First-principles data

Task: estimate the GGA-PBE result for α-Ta2C in P-3m1.
Answer: enthalpy of formation -0.62 eV per atom
As measured, it has a formation enthalpy of -200 kJ/mol (give or take 0.033, derived from data at 1,740 to 1,900 K, at 298 K, from equilibrium pressures of CO).

Q: What does r²SCAN give for D0a NbNi3?
A: The net spin moment is 0.00 μB per atom.

Q: What does r²SCAN give for TiW3 in Immm, no. 71?
A: The enthalpy of formation is -0.06 eV per atom.

Task: estimate the r²SCAN result for interstitial O in LuCu2InO4 in P-6m2.
Answer: binding energy (BE) of one additional O atom 1.14 eV, change in cell volume induced by one extra oxygen atom -3.5 Å^3, change in total cell magnetisation on addition of one oxygen atom 2 Bohr magnetons and magnitude of the relaxation volume of a single O interstitial 3.5 Å^3